Crystal & Space group & Method & Result & measured \\
\hline
CsCuF$_{6}$ & No. 148 & r2SCAN+rVV10 & mean atomic volume 15.6 Å³ per atom & - \\
LaCo$_{2}$H$_{6}$ & No. 65 & DFT-r2SCAN & mean atomic volume 8.5 Å³ per atom & - \\
RbHgScSe$_{3}$ & No. 63 & r2SCAN+rVV10 & volumetric mass density 5.71 g/cm3; energy above the convex hull of competing phases 40 meV/atom; cohesive energy per atom 3.61 eV per atom & - \\
NaPt & No. 194 & r2SCAN+rVV10 & ΔE$_{f}$ 0.10 eV per atom & - \\
BaNiP & No. 187 & r2SCAN, from the optical spectrum & ω$_{p}$,intra 3.95 eV & - \\
NaCu4P2 & R-3m & r2SCAN+rVV10 & total magnetic moment per atom 0.00 μ_B/atom & - \\
WCoB & No. 62 & DFT-r2SCAN & ΔE$_{f}$ -0.37 eV per atom & - \\
YTaO$_{4}$ & No. 36 & G0W0 from r2SCAN & lowest direct E$_{g}$^QP (G0W0 from r2SCAN) 5.95 eV; lowest direct bandgap relative to the fundamental bandgap (one-shot GW from r2SCAN) 0.30 eV & YTaO4 (C2/c): band gap = 5.0 eV (transmittance) \\
Rb2Mo2O7 & Ama2 & r2SCAN+rVV10 & mean atomic volume 17.3 Å³ per atom & volume = 17.76 Å³/atom (293 K, diffraction) \\
RbNa2AlH6 & R3m & DFT-r2SCAN & volumetric mass density 2.12 g/cm3; energy above the convex hull of competing phases 29 meV/atom; cohesive energy per atom 2.32 eV per atom & - \\
Ba$_{2}$Mn$_{2}$CuAs$_{3}$ & No. 194 & DFT-r2SCAN & volumetric mass density 5.56 g/cm3; energy above the convex hull of competing phases 50 meV/atom; cohesive energy per atom 3.79 eV per atom & - \\
beta-NaFeO2-type LiInSe$_{2}$ & - & DFT-HSE06 & calculated smallest valence-to-conduction band separation at the same k-point 2.66 eV & band gap = 2.86 eV (orthorhombic, direct) \\